Calculated properties

Q: What does GW (G0W0@PBE) give for ordered Hg₀.₅Mg₀.₅Se₀.₅Te₀.₅ in R3m (applied [112̄0]–[0001] shear of +4.5%)?
A: The calculated smallest direct gap is 0.850 eV.

Q: What does PBEsol give for BaNi2As2 in C2/m (+0.8% biaxial strain in the (001) plane)?
A: The volume is 19.5 Å³/atom.

Task: estimate the PBE result for ordered Sn₀.₅Si₀.₅O₂ in Pmn2₁.
Answer: hole mass (harmonic mean over directions) 1.644 m_e

Q: What does PET-OMat-S (machine-learned potential) give for LiMgNdHg in F4̄3m (remark: not the ground state)?
A: The volume is 24.3 Å³/atom.

Q: What does LDA give for NbWSe2Te2 in P3m1 (-3% biaxial strain in the (0001) plane, other dimensions held)?
A: The density of states within about 0.2 eV of the Fermi level is 0.783 states/eV per atom, the energy relative to the unstrained cell is 26.16 meV/atom and the mean in-plane stress, positive in tension is -6.085 GPa.

Q: What does SevenNet-0 (machine-learned potential) give for NiCu in Pm3̄m?
A: The energy relative to the P4/nmm structure is 41.49 meV/atom.

Task: estimate the PBEsol result for Zr₆PtZn in Pm3̄.
Answer: density of states within about 0.2 eV of the Fermi level 1.264 states/eV per atom

Q: What does rev-vdW-DF2 give for SbB₂P₃ in Cmcm?
A: The density is 3.603 g/cm³, the mean distance to the nearest neighbour is 1.964 Å, the lattice constant a is 3.159 Å, the lattice constant b is 23.33 Å, the lattice constant c is 5.910 Å and the mean distance from the Sb site to its 3 nearest neighbours is 2.824 Å.

Task: estimate the PBE result for PbCdHgSn₂S₅ in I4mm.
Answer: volume 24.1 Å³/atom

Task: estimate the GFN1-xTB (tight binding) result for Ga3AlO6 in R32 (R32 order with 50% unlike pairs).
Answer: energy relative to the R3 order 6.349 meV/atom

Q: What does PBEsol give for ErGa₂ in P6/mmm (-1% equibiaxial strain in (101̄0))?
A: The lattice constant c is 3.493 Å, the density is 8.864 g/cm³, the mean distance to the nearest neighbour is 2.691 Å, the shortest distance from Ga to its first shell of neighbours is 2.509 Å, the longest distance from Ga to its first shell of neighbours is 2.531 Å and the strain normal to the (10-10) plane is 0.520 %.
Experiment gives unstrained ErGa2 (P6/mmm) a = 4.23, c = 4 Å (diffraction).

Task: estimate the PBEsol result for K2Al3Ga3 in R3m.
Answer: volume 21.7 Å³/atom

Q: What does EAM (force field) give for Fe6PtNi in P4/mmm (+1.5% uniaxial strain along [110]) (remark: doubtful: it relaxed to a cell whose proportions differ from the given one's by over 8%)?
A: The volume is 11.6 Å³/atom.

Task: estimate the PBEsol result for La₃FeAl₂O₉ in Cmmm.
Answer: longest distance from Fe to its first shell of neighbours 1.911 Å

Q: What does r2SCAN+D3(BJ)-ATM give for Hf2ZrTiO8 in R3m?
A: The volume is 10.4 Å³/atom.

Q: What does r2SCAN give for YPt2 in Fd-3m?
A: The density of states within about 0.2 eV of the Fermi level is 0.518 states/eV per atom, the shear modulus (Hill average) is 76.73 GPa, the Young's modulus (Hill average) is 200.5 GPa, the elastic constant C11 is 250.4 GPa, the elastic constant C12 is 133.9 GPa and the elastic constant C44 is 92.31 GPa.

Task: estimate the PBE result for ZrGeSi4N8 in Pm (+3% uniaxial strain along [001]).
Answer: calculated smallest direct gap 2.450 eV

Task: estimate the LDA result for PbTeO3 in P21/m (+2% uniaxial strain along [010]).
Answer: calculated smallest direct gap 2.410 eV

Task: estimate the PBEsol result for PtNi₇Ge₇Si in Cm (+1.6% equibiaxial strain in (001)).
Answer: longest distance from Ge to its first shell of neighbours 2.838 Å and strain normal to the (001) plane -1.768 %

Task: estimate the PBE+D4 result for K2NaGaP2 in Ibam (-3% uniaxial strain along [010]) (remark: doubtful).
Answer: hole mass (harmonic mean over directions) 0.523 m_e

Q: What does PET-OMat-S (machine-learned potential) give for Ba₂Fe₄P₃Br₃ in Amm2 (+3% strain applied along the [100] axis)?
A: The volume is 23.9 Å³/atom.

Q: What does PBE give for Ba₃ZrSn₂O₉ in P4/mmm (+2.4% equibiaxial strain in (001))?
A: The lowest optical phonon at the zone centre (negative if imaginary) is 60.85 cm⁻¹, the mean electronic relative permittivity is 4.993 and the long-wavelength refractive index (mean over directions) is 2.235.

Task: estimate the PW91 result for CoZrNi₂Si₄ in Pm (using the CoPtNi₂Si₄ cell parameters).
Answer: density of states within about 0.2 eV of the Fermi level 0.397 states/eV per atom

Q: What does HSE06 give for LiHNb₂O₆ in R3 (1.5 GPa)?
A: The calculated band gap is 4.43 eV.

Q: What does PBEsol give for Gd2Co7-type La₂Ni₇ (+2% equibiaxial strain in (0001))?
A: The volume is 14.6 Å³/atom.
When unstrained La2Ni7 (P63/mmc) is measured, the volume is 15.21 Å³/atom (diffraction).

Task: estimate the PBEsol result for SiGe₂N₄ in I4̄2d (-1% equibiaxial strain in (001)).
Answer: lattice constant a 6.664 Å, lattice constant c 6.687 Å, density 5.131 g/cm³, mean distance to the nearest neighbour 1.770 Å, shortest distance from N to its first shell of neighbours 1.741 Å and longest distance from N to its first shell of neighbours 1.844 Å

Q: What does PBE+D3(BJ) give for BaTl₂ in P6/mmm (remark: doubtful: it relaxed to a cell whose proportions differ from the given one's by over 8%)?
A: The volume is 33.5 Å³/atom.

Q: What does PBE give for Cd₄Hg₂SSe₅ in P3m1?
A: The volume is 29.4 Å³/atom.

Q: What does LDA give for ordered In₀.₅Ga₁.₅O₃ in R3̄ (R3̄ chemical order, 50% hetero-pairs) (remark: doubtful: it includes the strain energy of another functional's geometry)?
A: The energy relative to the R3 order is 9.874 meV/atom.

Q: What does MS2 give for In₂GeSiO₇ in C2/m (C2/m chemical order, 100% hetero-pairs)?
A: The calculated band gap is 2.75 eV.

Task: estimate the r2SCAN+rVV10 result for a free-standing 2D crystal of CdSeMoO₆.
Answer: ionization energy 8.87 eV

Q: What does PET-OMat-S (machine-learned potential) give for CrMnP₂ in P3̄m1?
A: The bulk modulus is 153 GPa.